C2H5Cl3O (Pca21): theory against experiment

Volume: calculated: r2SCAN+rVV10 13.61 Å³/atom | lab: 14.84 Å³/atom (185 K, diffraction)